Simulation summary

BaSi₂ (barium disilicide) in P4₃32, cubic was studied in PBEsol, where its volume per atom equals 24.7 Å3/atom. Measurements on BaSi2 (P-3m1) find a volume of 25.20 Å³/atom (diffraction).
the ordered Zr₀.₅Ti₀.₅O₂(110) surface in Pmc2₁, orthorhombic (10.7 Å slab) was studied in PBE, where its valence band maximum below the vacuum level equals 7.32 eV.
the Mo₂Si₆W(001) surface in C222, orthorhombic (6.6 Å slab) was studied in PBEsol, where its mean NN distance equals 2.522 Å, its vertical distance between the film's topmost and bottommost nuclei equals 4.469 Å and its min. internuclear distance equals 2.443 Å.
Within PBEsol, a (001)-oriented surface of ZrB₁₂ (zirconium dodecaboride) in Fm3̄m, cubic (11.1 Å slab) is found to have a mean NN distance of 1.744 Å, a vertical distance between the film's topmost and bottommost nuclei of 9.719 Å and a min. internuclear distance of 1.639 Å.
A Bi-on-Pb substitution (BiPb) in 4H-lead(II) iodide (1-in-8 replacement) was studied in PBE+D3 (remark: doubtful: the moment doesn't fit the electron count, so bands are partly filled on this k-mesh), where its M_tot per cell equals 0.556 μ_B and its maximum spin magnetic moment on a single atom equals 0.267 μ_B.
K2NaSb in P63mc was studied in PET-OMAD-S (machine-learned potential), where its highest zone-center phonon frequency of the computed cell equals 168.5 cm-1.
the AgAu₃In(112̄0) surface in P3m1, trigonal (9.2 Å slab) was studied in PBE, where its near-Fermi-level density of states (DOS, window half-width ≈ 0.2 eV) equals 0.364 states/eV per atom.
Cs substituting for K in K2PtF6 in P-3m1 (1 in 12) was studied in PET-OMAD-S (machine-learned potential), where its substitution energy equals 0.06 eV.
A free-standing 2D crystal of BN (boron nitride) in P6̄m2, hexagonal (layer number N = 1) was studied in non-SCC DFTB+LJ (tight binding), where its calculated smallest direct gap equals 3.939 eV. Measurements on BN (hexagonal layered, P63/mmc) find a smallest direct gap of 6.36 eV (film, 300 K, photocurrent excitation spectroscopy).
Within AM05, the neutral Ge vacancy (VGe) (site 4 of 15) in ordered Sn₀.₀₆₂₅Ge₀.₉₃₇₅ in P3m1, trigonal (in the tin-rich limit, using a cell of 48 atoms) (remark: doubtful: it includes the strain energy of another functional's geometry) is found to have a ΔEf of 2.17 eV.
the ordered Hf₀.₅Ti₀.₅GeSi(100) surface in C2, monoclinic (6.6 Å slab) was studied in r2SCAN (remark: doubtful: it includes the strain energy of another functional's geometry), where its γ_surf equals 1.66 J m-2.
The neutral Sn vacancy (VSn) in SnS₂ (tin(IV) sulfide) in Fd3̄m, cubic (48-atom simulation cell) was studied in HSE06@PBE (remark: doubtful), where its calculated largest energy gap near the Fermi level equals 0.964 eV. When undoped SnS2 (P-3m1) is measured, the band gap is 2.2 eV (298 K, direct).
A neutral N vacancy (site 1 of 4) in GaAlN2 in Cm (under -3.6% of biaxial strain in the (100) plane ({0001} on the underlying hexagonal axes), 32-atom cell, from the pure elements) was studied in r²SCAN+D4 (remark: doubtful: it includes the strain energy of another functional's geometry), where its ΔEf equals 5.18 eV.
A free-standing 2D crystal of Al₄NP₃ was studied in LDA, where its calculated bandgap energy equals 1.14 eV.
Within PBEsol, the cubic gallium antimonide(110) surface (10.8 Å slab) is found to have a conduction band minimum below the vacuum level of 4.08 eV. When the (110) surface of GaSb (F-43m) is measured, the electron affinity is 4.06 eV (single crystal, (110) face, photoelectric threshold minus gap).
The neutral Ca self-interstitial (Caᵢ) in CaHf₂MgP₄ in P4/mmm, tetragonal (32-atom simulation cell) was studied in PBEsol, where its near-Fermi-level density of states (DOS, window half-width ≈ 0.4 eV) equals 0.205 states/eV per atom.